Simulation summary

Sc2GeAs [Cmcm], (010) surface by r²SCAN => surface energy 0.85 J/m2
ordered In<sub>0.75</sub>Al<sub>1.25</sub>O<sub>3</sub> [Ia-3d] by HSE06+D3 => cell volume per atom 10.1 Å³/atom
Mn<sub>3</sub>Co<sub>3</sub>Ga<sub>2</sub> [R3m], (11-26)-oriented surface by r²SCAN => surface energy 2.20 J/m2
PbNiF<sub>6</sub> [R-3] by r²SCAN => cell volume per atom 13.4 Å³/atom [experimental value: volume 13.71 Å³/atom (diffraction)]
Li2PtO2 [Immm] by HSE => net magnetization 0.00 Bohr magnetons per atom
CaTlPb2 [P42/mmc] by r²SCAN => net magnetization 0.00 Bohr magnetons per atom
MgSc<sub>2</sub>O<sub>4</sub> [Fd-3m] by an optimally tuned hybrid (PBE-based) => theoretical energy difference ΔE<sub>g</sub> between the smallest direct and fundamental band gaps using the optimally tuned (OT) hybrid 0.00 eV, SR exact-exchange weight from optimal tuning 28.9 %, Wannier spread Ω of the orbital used for tuning 1.05 Å²
Pd2InAl [P4/mmm], (110) surface by r²SCAN => WF 4.64 eV